Sr3GdRhO6 (R-3c): calculated and measured properties

Lattice constant a: measured: 9.784 Å (powder XRD) | calculated: PBE+U 9.891 Å
Lattice constant c: measured: 11.42 Å (K4CdCl6 type, powder, X-ray Rietveld refinement) | calculated: PBE+U 11.51 Å